Task: estimate the SevenNet-l3i5 (machine-learned potential) result for Ga4ZnCdO8 (F-43m) (remark: without LO-TO splitting).
Answer: highest-frequency Γ mode without LO–TO splitting 702 cm^-1

Task: estimate the SCAN result for Sn3BaO4 (Cm).
Answer: calculated energy band gap 0.97 eV

Q: What does Stillinger-Weber (force field) give for Zn2SeTe (R3m) (-3% biaxial strain in the (0001) plane) (remark: without LO-TO splitting)?
A: The highest-frequency Γ mode without LO–TO splitting is 325 cm^-1.

Q: What does PBEsol give for SnNi2LaSi (I4mm)?
A: The ΔE_f is -0.68 eV per atom.

Task: estimate the PBEsol result for Al2AgCo (P4/mmm) (in the ferromagnetic phase).
Answer: net magnetic moment μ 0.12 Bohr magnetons per atom

Task: estimate the r2SCAN result for laurite (RuS2) ((001) biaxial strain, ε = +1.5%).
Answer: calculated density 5.992 g/cm3, average nearest-neighbour interatomic distance 2.253 Å, minimum first-shell coordination distance d_min of S 2.198 Å, longest S bond length in the first coordination shell 2.391 Å and (001) out-of-plane strain -0.387 %
In experiments on unstrained RuS2 (laurite, Pa-3), the density is 6.248 g/cm³ (X-ray density).

Task: estimate the PBE result for a 2D form of Y2Te2S.
Answer: ΔE_f -1.55 eV per atom

Q: What does PBEsol+D3(BJ) give for Ga4B3P7 (Cm)?
A: The calculated lowest direct band-gap energy E_dir is 0.632 eV.

Task: estimate the EAM (force field) result for Ni3Co3Cu2 (P4mm) (remark: without LO-TO splitting).
Answer: highest-frequency Γ mode without LO–TO splitting 310 cm^-1

Task: estimate the r2SCAN+D3(BJ) result for SnW3Se3Te5 (Pm).
Answer: V/N 25.0 Å³/atom

Task: estimate the revPBE result for rutile NiF2 (P42/mnm).
Answer: largest single-site spin moment (m_max) 1.650 μ_B
In experiments on NiF2 (P42/mnm), the ordered moment is 2 μB (tetragonal, for Ni, 23 K).

Task: estimate the MACE-MPA-0+D3(BJ) (machine-learned potential) result for monoclinic NiP2 (C2/c) ((100) biaxial strain, ε = -1.6%).
Answer: lowest optical-branch frequency at the BZ center (negative for an imaginary mode) 167.4 cm^-1

Task: estimate the PBEsol result for Sn5S2Se2Te (R-3m).
Answer: V/N 26.1 Å³/atom

Q: What does WC give for Al7N2P3As2 (Cm) (at 3 GPa)?
A: The calculated lowest direct band-gap energy E_dir is 0.808 eV.

Q: What does r2SCAN give for Zr2LaKO6 (I-42m) ((001) biaxial strain, ε = -1.2%)?
A: The electron band mass is 1.40 m₀.

Q: What does PBEsol give for InGa3Al4N8 (Cm)?
A: The V/N is 11.4 Å³/atom.

Task: estimate the r2SCAN result for Hf2GeO6 (Immm).
Answer: calculated density 9.574 g/cm3, average nearest-neighbour interatomic distance 2.103 Å, lattice constant a 3.512 Å, lattice parameter b 4.958 Å, unit-cell parameter c 10.47 Å and ⟨d_NN⟩ (Ge site, 8-fold coordination) 2.097 Å

Q: What does optB88-vdW give for SrCuMnAs2 (I-4m2)?
A: The net magnetic moment μ is 0.77 Bohr magnetons per atom.

Q: What does PBE give for Al3GaIn2N6 (P3m1) (at a pressure of 5 GPa) (remark: doubtful)?
A: The static dielectric constant is 10.5.

Task: estimate the MACE-MPA-0 (machine-learned potential) result for AlH3 (R-3c) (-1.6% biaxial strain in the (0001) plane) (remark: without LO-TO splitting).
Answer: highest-frequency Γ mode without LO–TO splitting 1949 cm^-1

Task: estimate the LDA result for TiCdO3 (Imma) (remark: doubtful).
Answer: electron band mass 0.73 m₀

Task: estimate the PBE+U result for EuNiIn4 (P21/m).
Answer: V/N 23.7 Å³/atom

Task: estimate the LDA result for α-NiS (P63/mmc) ((0001) biaxial strain, ε = +1.2%) (remark: without LO-TO splitting).
Answer: highest-frequency Γ mode without LO–TO splitting 305 cm^-1
Experiment gives unstrained NiS (R3m) a highest zone-centre phonon of 370 cm⁻¹ (Raman).

Task: estimate the HSEsol result for NaHZr2O5 (Cm) (keeping the NaHTi2O5 lattice).
Answer: calculated energy band gap 3.46 eV

Task: estimate the GW (G₀W₀@PBE) result for Na3LiS4 (P-6m2) (-1% uniaxial strain along [0001]).
Answer: calculated energy band gap 2.85 eV

Task: estimate the PBE+U result for Cu3Eu2Si5 (Ibam).
Answer: net magnetic moment μ 1.39 Bohr magnetons per atom

Task: estimate the PBE+D3(BJ) result for Al2NP (R3m) (+0.5% uniaxial deformation along [11-20]).
Answer: strain energy 0.117 meV per atom and longitudinal stress in uniaxial tension (+) or compression (−) 0.600 GPa

Q: What does PET-OMat-S (machine-learned potential) give for WNbGeSi3 (Amm2) ((100) biaxial strain, ε_∥ = +3.6%, ε_⊥ = 0)?
A: The strain energy is 52.17 meV per atom and the mean in-plane stress σ_∥ (positive = tensile) is 14.24 GPa.

Task: estimate the PBEsol result for AlGaInN3 (Cc) (+0.8% uniaxial deformation along [010]).
Answer: calculated energy band gap 1.47 eV

Q: What does PBEsol give for MgGaAlO4 (R3m) (at a pressure of 9 GPa)?
A: The lowest optical-branch frequency at the BZ center (negative for an imaginary mode) is 128.9 cm^-1, the orientationally averaged electronic relative permittivity ε_r,∞ is 3.445, the static refractive index n(0) averaged over directions is 1.856 and the birefringence (n_e − n_o) is -0.005.

Q: What does PET-OMat-S (machine-learned potential) give for GaInAs2 (P-4m2) (keeping the InGaSb2 lattice)?
A: The Voigt–Reuss–Hill shear modulus is 21.60 GPa, the VRH Young's modulus is 43.89 GPa, the C11 is 45.33 GPa, the C12 is -3.12 GPa, the C13 is 2.76 GPa and the C33 is 40.54 GPa.

Q: What does PBEsol give for Ru4GeSi3 (R3)?
A: The Voigt–Reuss–Hill shear modulus is 104.4 GPa, the VRH Young's modulus is 270.5 GPa, the C11 is 378.1 GPa, the C12 is 153.5 GPa and the C13 is 131.5 GPa.